- Sn2SiGe3 (space group Imm2, #44), (001) biaxial strain, ε = +1%: DFT (LDA) average DOS within approximately ±0.2 eV of the Fermi level 0.033 states/eV per atom, E(ε) − E(0) 1.747 meV/atom, average in-plane stress (tensile positive) 1.101 GPa
- RuNiGe2 (space group P21/m, #11), +2.4% biaxial strain in (001), no Poisson relaxation: rSCAN average DOS within approximately ±0.2 eV of the Fermi level 0.362 states/eV per atom, E(ε) − E(0) 18.75 meV/atom, average in-plane stress (tensile positive) 8.358 GPa
- infinite-layer CaCoO2 (space group P4/mmm, #123), uniaxial strain ε = +1.6% along [100]: rigid-ion Morse (force field) E(ε) − E(0) 1.707 meV/atom, uniaxial tensile stress (negative in compression) 2.734 GPa
- tetragonal γ-LiAlO2, (001) biaxial strain, ε = -1.6%: PET-MAD-S 1.6+D3(BJ) (machine-learned potential) average volume per atom 10 Å³ per atom; vs observed: unstrained LiAlO2 (P41212): volume = 10.52 Å³/atom (diffraction)